Simulation summary

PBEsol+SOC predicts that Y2C3N6 (space group C2/m, #12) has a theoretical width of the largest electronic gap close to E_F of 2.367 eV and a theoretical energy gap between occupied and unoccupied states of 2.367 eV.
GGA-PBEsol predicts that a Ge-on-Al substitution (Ge_Al) (site 1 of 3) in Al3Ga3P5Sb (space group Cm, #8) (1 in every 9 substituted) (remark: doubtful: it relaxed to a cell whose proportions differ from the given one's by over 8%) has a theoretical width of the largest electronic gap close to E_F of 0.555 eV and a theoretical energy gap between occupied and unoccupied states of 0.000 eV.
HSE gives a neutral Ag vacancy (V_Ag) in Cu2AgSbS4 (space group I-42m, #121) (supercell of 32 atoms) (remark: doubtful: the result may have an error that comes from the set-up or the analysis) a theoretical width of the largest electronic gap close to E_F of 0.889 eV.
DD-r2SCANH predicts that Mo substituting for Ge in half-Heusler TiPtGe (space group F-43m) (1 in 8) has a theoretical width of the largest electronic gap close to E_F of 0.888 eV, a theoretical energy gap between occupied and unoccupied states of 0.888 eV, a total spin moment m_s of the cell of 2 μB and a maximum local spin moment of 1.254 μB.
r²SCAN predicts that AgNa2SbBr6 (space group R3, #146) has a theoretical width of the largest electronic gap close to E_F of 2.209 eV and a theoretical energy gap between occupied and unoccupied states of 2.209 eV.
HSE predicts that a Pt-on-Ir substitution (Pt_Ir) (site 2 of 2) in IrMg3O6 (space group R-3, #148) (1 in every 4 substituted) (remark: not the ground state; doubtful) has a theoretical width of the largest electronic gap close to E_F of 0.629 eV, a theoretical energy gap between occupied and unoccupied states of 0.629 eV, a total spin moment m_s of the cell of 3 μB and a maximum local spin moment of 1.727 μB.
vdW-DF3-opt1 predicts that a neutral Te vacancy (V_Te) in HfTeSe4 (space group C2/m, #12) (supercell of 36 atoms) (remark: doubtful: the cell, or its vacuum, may be too small for this result) has a theoretical width of the largest electronic gap close to E_F of 0.690 eV and a theoretical energy gap between occupied and unoccupied states of 0.690 eV.
r²SCAN predicts that SnGe5 (space group P21, #4) has a theoretical width of the largest electronic gap close to E_F of 0.455 eV and a theoretical energy gap between occupied and unoccupied states of 0.455 eV.
HISS gives a Se-on-Te substitution (Se_Te) in Cu3TeS3F (space group R3m, #160) (1 in every 4 substituted) a theoretical width of the largest electronic gap close to E_F of 2.047 eV and a theoretical energy gap between occupied and unoccupied states of 2.047 eV.
r²SCAN predicts that Ag2BiSbSe4 (space group Imma) has a theoretical width of the largest electronic gap close to E_F of 0.370 eV and a theoretical energy gap between occupied and unoccupied states of 0.370 eV.
HSE predicts that a P-on-N substitution (P_N) in tungsten dinitride (space group Fd-3m, #227) (1 in every 16 substituted) has a theoretical width of the largest electronic gap close to E_F of 0.569 eV and a theoretical energy gap between occupied and unoccupied states of 0.569 eV.
HSE predicts that a Te-on-Sn substitution (Te_Sn) in distrontium stannate (space group P42/ncm, #138) (1 in every 4 substituted) (remark: doubtful) has a theoretical width of the largest electronic gap close to E_F of 1.825 eV. When undoped Sr2SnO4 (Cmce) is measured, the optical gap is 4.6 eV (roughly, at an unstated temperature, by optical absorption).
r2SCANh predicts that a Na-on-Ba substitution (Na_Ba) in CrAgBaTe3 (space group P21/m, #11) (1 in every 4 substituted) (remark: doubtful: the moment doesn't fit the electron count, so bands are partly filled on this k-mesh) has a theoretical width of the largest electronic gap close to E_F of 0.250 eV, a theoretical energy gap between occupied and unoccupied states of 0.000 eV, a total spin moment m_s of the cell of 11.5 μB and a maximum local spin moment of 3.505 μB.
r2SCAN+rVV10 gives a Ca-on-Ti substitution (Ca_Ti) in tetragonal strontium titanium oxide (space group I4/mcm, #140) (1 in every 8 substituted) (remark: doubtful: the moment doesn't fit the electron count, so bands are partly filled on this k-mesh) a theoretical width of the largest electronic gap close to E_F of 2.364 eV and a theoretical energy gap between occupied and unoccupied states of 0.000 eV. When SrTiO3 (perovskite, I4/mcm) is measured, the band gap is 3.25 eV (single crystal, 8 K, time-gated photoluminescence).
r2SCAN0 predicts that a neutral Sn-on-Ge antisite (site 14 of 15) in SnGe15 (space group Cm) (48-atom cell) has a theoretical width of the largest electronic gap close to E_F of 0.885 eV and a theoretical energy gap between occupied and unoccupied states of 0.885 eV.
DSH predicts that pyrochlore gadolinium stannate has a theoretical width of the largest electronic gap close to E_F of 5.463 eV, a theoretical energy gap between occupied and unoccupied states of 5.463 eV and a maximum local spin moment of 6.980 μB. Measurements on it find a band gap of 4.9 eV (experimental value quoted from Pei et al.) and an ordered moment of 6 μB (pyrochlore, for Gd, 0.1 K, powder neutron diffraction).
LDA gives a Pb-on-Mg substitution (Pb_Mg) in magnesium aluminium oxide spinel (space group Fd-3m, #227) (1 in every 8 substituted) a theoretical width of the largest electronic gap close to E_F of 2.971 eV and a theoretical energy gap between occupied and unoccupied states of 2.971 eV.
HSE06+D3(BJ) predicts that GaPSe4 (space group P-42c) has a theoretical width of the largest electronic gap close to E_F of 2.367 eV and a theoretical energy gap between occupied and unoccupied states of 2.367 eV.
HSE predicts that rhodochrosite (manganous carbonate) has a theoretical width of the largest electronic gap close to E_F of 5.361 eV, a theoretical energy gap between occupied and unoccupied states of 5.361 eV and a maximum local spin moment of 4.602 μB. In experiments on it, the ordered moment is 5 μB (calcite, for Mn).
r2SCAN+rVV10 gives As substituting for O (next to 2 Zr) in Ruddlesden-Popper Ba2ZrO4 (space group I4/mmm) (1 in 20) (remark: doubtful: the cells may be in different spin or electronic states, so their differences needn't come from the stated change) a theoretical width of the largest electronic gap close to E_F of 1.569 eV and a theoretical energy gap between occupied and unoccupied states of 0.838 eV.
N12 gives NaBiZr2O6 (space group R3) a theoretical width of the largest electronic gap close to E_F of 3.384 eV and a theoretical energy gap between occupied and unoccupied states of 3.384 eV.
HISS predicts that As substituting for N (site 1 of 5) in Ga8N5P3 (space group P3m1) (1 in 15) has a theoretical width of the largest electronic gap close to E_F of 0.222 eV and a theoretical energy gap between occupied and unoccupied states of 0.222 eV.
HSE06+D3(BJ) gives In substituting for Sn in ZrSnS2Se2 (space group C2/m) (1 in 6) a theoretical width of the largest electronic gap close to E_F of 0.476 eV and a theoretical energy gap between occupied and unoccupied states of 0.000 eV.
rev-vdW-DF2 predicts that Hf2N2Se (space group P63/mmc, #194) has a theoretical width of the largest electronic gap close to E_F of 0.606 eV and a theoretical energy gap between occupied and unoccupied states of 0.606 eV.
GGA-PBEsol predicts that a neutral O vacancy (site 1 of 5) in Sc2Zn2O5 (space group R3m) (36-atom cell) has a theoretical width of the largest electronic gap close to E_F of 1.060 eV and a theoretical energy gap between occupied and unoccupied states of 0.564 eV.
HSE predicts that a Nb-on-vanadium substitution (Nb_V) in VHfF6 (space group Fm-3m, #225) (1 in every 4 substituted) has a theoretical width of the largest electronic gap close to E_F of 2.325 eV, a theoretical energy gap between occupied and unoccupied states of 2.325 eV and a maximum local spin moment of 2.719 μB.
HISS predicts that a 2D slab of GdSI has a theoretical width of the largest electronic gap close to E_F of 3.885 eV, a theoretical energy gap between occupied and unoccupied states of 3.885 eV and a maximum local spin moment of 7.010 μB.
HSE12s predicts that Ti2ZrGeO8 (space group Cmm2, #35) has a theoretical width of the largest electronic gap close to E_F of 3.591 eV and a theoretical energy gap between occupied and unoccupied states of 3.591 eV.
HSE predicts that an As-on-Se substitution (As_Se) in TaLi3SSe3 (space group R3m, #160) (1 in every 12 substituted) has a theoretical width of the largest electronic gap close to E_F of 1.811 eV, a theoretical energy gap between occupied and unoccupied states of 1.169 eV, a total spin moment m_s of the cell of 1 μB and a maximum local spin moment of 0.381 μB.
HSE predicts that an In-on-vanadium substitution (In_V) in monoclinic lanthanum orthovanadate (doped with 25% indium) has a theoretical width of the largest electronic gap close to E_F of 2.580 eV and a theoretical energy gap between occupied and unoccupied states of 2.580 eV. When LaVO4 (P21/c) is measured, the optical gap is 3.4 eV (roughly, from a Tauc plot that assumes an indirect gap, at room temperature, by diffuse reflectance, on a polycrystal).
evGW0@PBEsol predicts that diarsenic pentaselenide (space group Fdd2, #43) has a theoretical width of the largest electronic gap close to E_F of 3.006 eV and a theoretical energy gap between occupied and unoccupied states of 3.006 eV.
r2SCAN0 predicts that Be8PO7 (space group Cm) (close pair) has a theoretical width of the largest electronic gap close to E_F of 4.926 eV and a theoretical energy gap between occupied and unoccupied states of 4.926 eV.